First-principles data

formula  space group  system  method  result  lab value
Sc$_4$Se$_3$S$_2$  C2/m  (3 1 $\bar{2}$) surface plane  DFT (r2SCAN)  surface energy 0.5 J/m2  -
alpha-Ga4GeO8  C2/m  -  DFT (r2SCAN)  density 5.65 g/cm³; energy above competing phases 1 meV/atom; cohesive energy 4.94 eV/atom  -
Na$_2$GeTeO$_6$  P$\bar{3}$1c  -  HSE06+D3  volume 12 Å³/atom  volume 11.96 Å³/atom (diffraction)
Zr$_2$Te  Pnma  (1 0 0) surface plane  DFT (r2SCAN)  work function 3.8 eV  -
CoNiAs$_2$  P$\bar{3}$m1  species: H2S  DFT (r2SCAN)  energy given off on taking up H2S 0.75 eV per molecule; mass that the first step takes up as H2S 9.3 %  -
Ba$_3$Sc$_2$MoO$_9$  P$\bar{3}$m1  -  DFT (r2SCAN)  net magnetic moment 0.0 μB/atom  -
Cu$_4$HfTe$_4$  I$\bar{4}$2m  neutral vacancy on the Cu sublattice, in the copper-rich limit  r2SCAN+rVV10  formation energy 0.2 eV  -
Ca$_3$IrO$_6$  R$\bar{3}$  (01$\bar{1}$2) surface plane  RPBE  adsorption energy of OH by RPBE -0.08 eV  -
Cs$_{24}$Pr$_8$BiSb$_{15}$O$_{48}$  P3m1  -  DFT (r2SCAN)  formation energy -2.1 eV/atom  -
SrWN$_3$  P2$_1$/c  -  the study of doping limits (r2SCAN+rVV10, against HSE06's band edges)  p-type doping limit above the valence-band top 0.90 eV; n-type doping limit below the conduction-band bottom -0.03 eV  -
Ga2SiTe  I-42d  -  hybrid DFT (HSE06)  net magnetic moment 0.0 μB/atom  -
TiRu7O16  Immm  -  DFT (r2SCAN)  net magnetic moment 0.1 μB/atom  -